SevenNet-l3i5 (machine-learned potential) run on CoLa2Ni4Si3 (#115) finished: shear modulus (Hill average) = 36.59 GPa, Young's modulus (Hill average) = 99.24 GPa, elastic constant C11 = 165.1 GPa, elastic constant C12 = 73.07 GPa, elastic constant C13 = 101.7 GPa, elastic constant C33 = 153.6 GPa
DFT (r2SCAN) run on CoCuTi4 (#123) finished: volume = 14.9 Å³/atom
DFT (r2SCAN) run on CuAuSn6 (R-3) finished: formation energy = 0.09 eV/atom
ωB97X run on PdGeS3 (C2/m) finished: calculated smallest direct gap = 7.294 eV, median energy of the optical transitions = 11.67 eV
DFT (PBEsol) run on Ga2LaPd2Pt (#65), -3.6% biaxial strain parallel to (010) finished: volume = 17.2 Å³/atom
DFT (r2SCAN) run on Y4SnTe4 (C2/m) finished: volume = 33.2 Å³/atom
rVV10 run on I12OsS2 (#12) finished: density = 4.939 g/cm³, mean distance to the nearest neighbour = 2.625 Å, lattice constant a = 15.28 Å, lattice constant b = 12.28 Å, lattice constant c = 6.806 Å, β of the conventional cell = 110.6 °
hybrid DFT (HSE06) run on CrS4Zn2 (#1) (remark: not the ground state) finished: largest spin moment on one atom = 1.985 μB
DFT (LDA) run on Ag2Cu2Pd3 (#12) finished: calculated band gap = 0.00 eV
rev-vdW-DF2 run on Co4MoTa5 (#123) finished: density of states within about 0.2 eV of the Fermi level = 1.096 states/eV per atom
DFT (PBEsol) run on CoGa8La2 (#123), uniaxial strain ∥ [100]: +2%, transverse dimensions constant finished: density of states within about 0.4 eV of the Fermi level = 0.419 states/eV per atom, energy relative to the unstrained cell = 3.805 meV/atom, uniaxial stress, positive in tension = 2.955 GPa
TASK run on C12H8AgN5O3 (#5), at p = 6 GPa finished: calculated smallest direct gap = 1.879 eV
DD-r2SCANH run on F6H8N2Ti (#164), at p = 1 GPa finished: onset of strong absorption (10 per μm) = 10.33 eV, reflectance at 589 nm = 3.328 %, refractive index at 589 nm = 1.446, extinction coefficient at 589 nm = 0.000, refractive index at 193 nm = 1.515, extinction coefficient at 193 nm = 0.000
DFT (r2SCAN) run on Ir8Ni (#139), uniaxial strain ∥ [100]: +0.75% finished: density of states within about 0.2 eV of the Fermi level = 1.050 states/eV per atom, energy relative to the unstrained cell = 1.265 meV/atom, uniaxial stress, positive in tension = 3.813 GPa
hybrid DFT (HSE06) run on CrNbSe5 (#11) finished: largest spin moment on one atom = 3.101 μB
hybrid DFT (HSE06) run on O8Sn3Ti (#71) finished: calculated smallest direct gap = 3.816 eV, hole mass (harmonic mean over directions) = 1.514 m_e
hybrid DFT (HSE06) run on PbHg2Zn3Se6 (Pmm2) finished: calculated smallest direct gap = 1.360 eV, median energy of the optical transitions = 5.170 eV
BEEF-vdW run on Ge2Hf3SiTi3 (#189) finished: volume = 17.6 Å³/atom
DFT (LDA) run on B6Ba (#221) finished: volume = 10.7 Å³/atom [measured: volume = 11.11 Å³/atom (diffraction)]
DFT (PBEsol) run on Fe2Pd6V (#69) (remark: doubtful) finished: magnetic moment = 0.60 μB/atom
hybrid DFT (HSE06) run on AgBiTe (#15) finished: volume = 30.7 Å³/atom
DFT (LDA) run on WMoSSe2Te (P3m1) (remark: doubtful: the smearing may have much effect on the result) finished: calculated smallest direct gap = 0.317 eV
MACE-MPA-0 (machine-learned potential) run on IrMgRuTa (#216) finished: volume = 15.4 Å³/atom
GW (G0W0 from r2SCAN) run on C5H5BO4 (#14), -1.2% biaxial strain parallel to (001) finished: calculated smallest direct gap = 5.288 eV